Simulation summary

Within DFT (PBEsol), ZrAg$_{3}$NaS$_{4}$ (No. 215) is found to have a directionally averaged hole effective mass (harmonic mean) of 0.714 m_e, a Hill shear modulus of 14.57 GPa, a VRH Young's modulus of 38.94 GPa, an elastic constant C$_{11}$ of 72.23 GPa, an elastic constant C$_{12}$ of 23.34 GPa and an elastic constant C$_{44}$ of 10.16 GPa.
Within DFT (LDA), TaRb$_{3}$Se$_{3}$Te (No. 36) is found to have a directionally averaged hole effective mass (harmonic mean) of 1.225 m_e.
A freestanding sheet of Bi$_{2}$Sb$_{2}$STe$_{5}$ (No. 10) (thickness 1 layer) was studied in DFT (LDA), where its directionally averaged hole effective mass (harmonic mean) equals 0.619 m_e.
Within vdW-DF-cx, Al$_{4}$AuAg$_{3}$S$_{2}$Te$_{6}$ (No. 1) is found to have a directionally averaged hole effective mass (harmonic mean) of 0.263 m_e.
Within DFT (PBEsol), BaAgI3 (C2/m) is found to have a directionally averaged hole effective mass (harmonic mean) of 0.575 m_e, a Hill shear modulus of 7.72 GPa, a VRH Young's modulus of 20.55 GPa, a ν$_{VRH}$ of 0.330 and a longitudinal wave velocity of the polycrystalline aggregate of 2.391 km/s.
Au$_{4}$LiNa$_{3}$Br$_{8}$ (No. 166) was studied in DFT (PBEsol) (remark: doubtful), where its directionally averaged hole effective mass (harmonic mean) equals 1.560 m_e.
Within DFT (PBEsol), Föppl-structure LiO (remark: doubtful) is found to have a directionally averaged hole effective mass (harmonic mean) of 2.744 m_e.
Within DFT (r2SCAN), In$_{4}$CuLiAsPS$_{4}$ (No. 31) (remark: doubtful) is found to have a directionally averaged hole effective mass (harmonic mean) of 0.408 m_e.
Within r2SCAN+rVV10, MoInO4 (Cmmm) is found to have a directionally averaged hole effective mass (harmonic mean) of 1.432 m_e and a maximum site-projected spin moment of 0.622 μB.
Within DFT (PBEsol), YbLaSeS$_{2}$ (No. 36) is found to have a directionally averaged hole effective mass (harmonic mean) of 0.490 m_e, a Hill shear modulus of 38.24 GPa, a VRH Young's modulus of 98.60 GPa, a max. Γ phonon freq. (computed cell) of 340.8 1/cm, an excess enthalpy over a mechanical mixture of Cmcm LaYbS$_{3}$ and Cmcm LaYbSe$_{3}$ of -11.93 meV atom⁻¹ and a ν$_{VRH}$ of 0.289.
Pb2HgF6 (Immm) was studied in DFT (r2SCAN) (remark: doubtful), where its directionally averaged hole effective mass (harmonic mean) equals 2.641 m_e.
Na$_{3}$KOBr$_{2}$ (No. 71) was studied in DFT (PBEsol) (remark: doubtful), where its directionally averaged hole effective mass (harmonic mean) equals 1.400 m_e.
Within WC, Zr2TiSiO8 (Pm) is found to have a directionally averaged hole effective mass (harmonic mean) of 1.558 m_e.
Within mBJ, SnZn$_{3}$Si$_{2}$O$_{9}$ (No. 5) (remark: doubtful) is found to have a directionally averaged hole effective mass (harmonic mean) of 2.352 m_e.
Within rev-vdW-DF2, beta-InSe (remark: doubtful: the gap is so narrow that the bands may be inverted) is found to have a directionally averaged hole effective mass (harmonic mean) of 0.078 m_e. When InSe (3-layer polytype, R3m) is measured, the hole mass is 0.73 m_e (in the basal plane, photoluminescence of acceptor levels).
Within DFT (PBEsol), Al4Ga2AsP5 (P1) is found to have a directionally averaged hole effective mass (harmonic mean) of 0.358 m_e, an optical transition energy (median) of 4.466 eV and an excess enthalpy over a mechanical mixture of R3 Ga$_{6}$AsP$_{5}$ and R3 Al$_{6}$AsP$_{5}$ of 3.948 meV atom⁻¹.
Within DFT (PBEsol), BiZn$_{2}$Sr$_{2}$AsF$_{2}$ (No. 74) (remark: doubtful: the gap is so narrow that the bands may be inverted) is found to have a directionally averaged hole effective mass (harmonic mean) of 0.254 m_e.
Within optB86b-vdW, IrKS$_{2}$ (No. 166) is found to have a directionally averaged hole effective mass (harmonic mean) of 0.880 m_e.
Cs$_{4}$H$_{3}$Br (No. 47) was studied in hybrid DFT (HSE06) (remark: doubtful), where its directionally averaged hole effective mass (harmonic mean) equals 0.955 m_e.
Bi$_{2}$Ag$_{3}$CuO$_{6}$ (No. 7) was studied in DFT (PBEsol) (remark: doubtful), where its directionally averaged hole effective mass (harmonic mean) equals 1.782 m_e.
Within MGGAC, ZnBaSe$_{2}$ (No. 84) is found to have a directionally averaged hole effective mass (harmonic mean) of 0.752 m_e.
Ba2SrZn3O6 (C2) was studied in DFT (r2SCAN), where its directionally averaged hole effective mass (harmonic mean) equals 2.250 m_e, its Hill shear modulus equals 35.93 GPa, its VRH Young's modulus equals 95.68 GPa, its excess enthalpy over a mechanical mixture of P3121 BaZnO$_{2}$ and P3121 SrZnO$_{2}$ equals 1.793 meV atom⁻¹, its ν$_{VRH}$ equals 0.332 and its longitudinal wave velocity of the polycrystalline aggregate equals 5.051 km/s.
HgCdZnS$_{3}$ (No. 9) was studied in DFT (LDA), where its directionally averaged hole effective mass (harmonic mean) equals 0.199 m_e.
PbSnGe$_{4}$Si$_{10}$ (No. 38) was studied in DFT (PBEsol), where its directionally averaged hole effective mass (harmonic mean) equals 0.137 m_e, its Hill shear modulus equals 50.67 GPa, its VRH Young's modulus equals 124.7 GPa, its max. Γ phonon freq. (computed cell) equals 481.5 1/cm, its optical transition energy (median) equals 3.253 eV and its excess enthalpy over a mechanical mixture of I$\bar{4}$2m SnGe$_{2}$Si$_{5}$ and I$\bar{4}$2m PbGe$_{2}$Si$_{5}$ equals 0.364 meV atom⁻¹.